shandite-type Ni3Sn2S2 (space group R-3m), at a pressure of 15 GPa | MACE-MPA-0 (machine-learned potential) | volume: 14 Å³ per atom [experiment: Ni3Sn2S2 (R-3m) at ambient pressure: volume 16.19 Å³/atom (diffraction)]
zinc-blende GaBi (space group F-43m) | rSCAN | volume: 32 Å³ per atom